Simulation summary

| Compound | Space group | Case | Method | Remark | Result | observed |
|---|---|---|---|---|---|---|
| η-Sn₄Au | Ccce, No. 68 | +1.6% uniaxial strain along [001], other dimensions held | MACE-MPA-0 (machine-learned potential) | without LO-TO splitting | top zone-centre optical mode 117 cm⁻¹ | - |
| Nb₂NaLiS₆ | Pmm2, No. 25 | - | PBEsol | - | E_form -0.87 eV/atom | - |
| Al₂ZnW | I4/mmm, No. 139 | - | PBEsol | - | elastic constant C33 346.8 GPa; elastic constant C44 113.1 GPa; Poisson's ratio ν_H in the Hill approximation 0.213; longitudinal wave speed c_L in a polycrystal 6.043 km s⁻¹; polycrystalline shear wave velocity 3.648 km s⁻¹; Debye temperature Θ_D from the average sound velocity 492.5 K | - |
| YTiInGa | F-43m | - | r²SCAN+D3(BJ) | not the ground state | mean atomic volume 21.0 Å³/atom | - |
| In₃AuBa₂ | Cm, No. 8 | at 4 GPa | r²SCAN+SOC | - | DOS within ~0.2 eV of E_F 0.676 states/eV per atom | - |
| W₅AlTa₄ | P4/mmm, No. 123 | - | r²SCAN | - | frequency of the lowest Γ-point optical mode (negative values denote imaginary frequencies) 45.14 cm⁻¹ | - |
| Zr₃SeS₅ | R3, No. 146 | -0.5% biaxial strain in the (0001) plane | HSE06+D3 | - | out-of-plane strain ε_⊥ for the (0001) orientation 0.187 % | - |
| CdRb₂F₆ | Fm3̄m, No. 225 | - | HSE06 | doubtful: the run may have ended in a false, metastable or unconverged electronic or spin state; without LO-TO splitting | top zone-centre optical mode 471 cm⁻¹ | - |
| Mg₃LiRbO₄ | Cm, No. 8 | - | r²SCAN | without LO-TO splitting | top zone-centre optical mode 631 cm⁻¹ | - |
| SnSi₄C | Imm2, No. 44 | at 12 GPa | HSE06 | - | theoretical band gap 0.00 eV | - |
| NbAu4 | I4/m | -2.4% uniaxial strain along [001], other dimensions held | PBEsol | - | theoretical band gap 0.00 eV | - |
| RhW | P4/mmm, No. 123 | - | SG4 | - | (ρλ)_ab 7.429 10⁻¹⁶ Ω m²; ρ_0λ along c 8.595 10⁻¹⁶ Ω m² | - |
| Ag₃As | Pmmn, No. 59 | - | MACE-MPA-0 (machine-learned potential) | - | E_form 0.08 eV/atom | - |
| AlBN₂ | R3m, No. 160 | at 3 GPa | PBEsol | doubtful | κ_L along the c axis at 300 K 45.76 W/(m K) | - |
| SnFeAg₂S₄ | Fmm2, No. 42 | - | PBEsol | - | mean atomic volume 21.8 Å³/atom | SnFeAg2S4 (I-42m): volume = 22.57 Å³/atom (diffraction) |
| CdRh₃ | P6₃/mmc, No. 194 | - | HSE06 | - | Voigt–Reuss–Hill shear modulus 77.77 GPa; VRH Young's modulus 206.5 GPa; elastic constant C11 309.4 GPa; elastic constant C12 163.0 GPa; elastic constant C13 117.5 GPa; elastic constant C33 386.0 GPa | - |
| BiCdSrF | P4/nmm, No. 129 | +2% uniaxial strain along [110] | r²SCAN+D3(BJ)-ATM | - | mean atomic volume 24.3 Å³/atom | - |
| Be2Zn2SeS3 | Cm | - | PBEsol | - | longitudinal wave speed c_L in a polycrystal 6.058 km s⁻¹; polycrystalline shear wave velocity 3.402 km s⁻¹; Debye temperature Θ_D from the average sound velocity 436.3 K | - |
| Hf₄SiGe₃ | Pm, No. 6 | - | r²SCAN | - | E_form -0.73 eV/atom | - |
| Ge₃S₂Se₄ | P3̄m1, No. 164 | - | vdW-DF2 | without LO-TO splitting | top zone-centre optical mode 304 cm⁻¹ | - |
| PdTeSe | P3m1, No. 156 | - | PBEsol | - | DOS within ~0.2 eV of E_F 0.439 states/eV per atom; average v_F 6.304 10⁵ m/s; isotropically averaged Drude plasma energy 5.348 eV; ab-plane unscreened plasma frequency 5.590 eV; c-axis Drude plasma frequency 4.828 eV; bulk resistivity × MFP, directional mean 13.14 10⁻¹⁶ Ω m² | - |
| Au₃Ta | P4/mmm, No. 123 | - | PBEsol | - | room-temperature resistivity 10.7 μΩ-cm | - |
| Be₂PN₃ | Cmc2₁, No. 36 | - | r²SCAN+D3(BJ)-ATM | without LO-TO splitting | top zone-centre optical mode 1033 cm⁻¹ | - |
| Cu₂Nb | P6/mmm, No. 191 | - | PBEsol | - | DOS within ~0.4 eV of E_F 0.375 states/eV per atom | - |
| MnTe | Cmc2₁, No. 36 | +2.4% biaxial strain in the (100) plane | r²SCAN | - | net magnetic moment μ 0.00 Bohr magnetons per atom | - |
| AlGa₃PN₃ | Pm, No. 6 | +0.8% uniaxial strain along [100] | PBEsol | - | frequency of the lowest Γ-point optical mode (negative values denote imaginary frequencies) 92.21 cm⁻¹ | - |
| PtCs₂P₂ | Cmcm, No. 63 | - | PBEsol | - | E_form -0.56 eV/atom | - |
| Ca₂CN₂BrI | Cm, No. 8 | - | PBEsol+D3 | - | theoretical direct band gap 3.487 eV | - |
| Ge2Zn3O5 | Cm | - | evGW@r²SCAN | - | theoretical band gap 4.06 eV | - |
| BaMgAl3 | I-4m2 | +2% uniaxial strain along [100] | r²SCAN | - | mean atomic volume 25.5 Å³/atom | - |
| monoclinic Ag₂CO₃ | - | +1.5% biaxial strain in the (010) plane | r²SCAN | - | a 3.228 Å; unit cell dimension b 9.524 Å; length of lattice vector c 4.976 Å; crystallographic density D_x 5.997 g/cm^3; ⟨d_NN⟩ 1.598 Å; shortest O–neighbor distance in the first coordination shell 1.283 Å | Ag2CO3 (P21/m): a = 4.852, b = 9.553, c = 3.255 Å (diffraction structure refinement, on the paper's own axes); unstrained Ag2CO3 (monoclinic, P21/m): density = 6.077 g/cm³ (293 K) |
| B4N2PAs | P3m1 | +2.25% shear strain between [11-20] and [0001] | PBEsol | - | frequency of the lowest Γ-point optical mode (negative values denote imaginary frequencies) 125.9 cm⁻¹ | - |